MACE-MPA-0 (machine-learned potential) gives ferroelectric lithium niobate (R3c, No. 161) (initial symmetry: Cc (No. 9)) a formation energy from the elements of -2.6 eV/atom. As measured, it has a formation enthalpy of -1342 kJ/mol, or -2.782 eV/atom (rhombohedral, powder, 298 K, oxide melt solution calorimetry with thermochemical cycle).
WC gives TiGeO4 (Pmmm) (+1% uniaxial strain along [100]) a theoretical bandgap energy of 1.2 eV.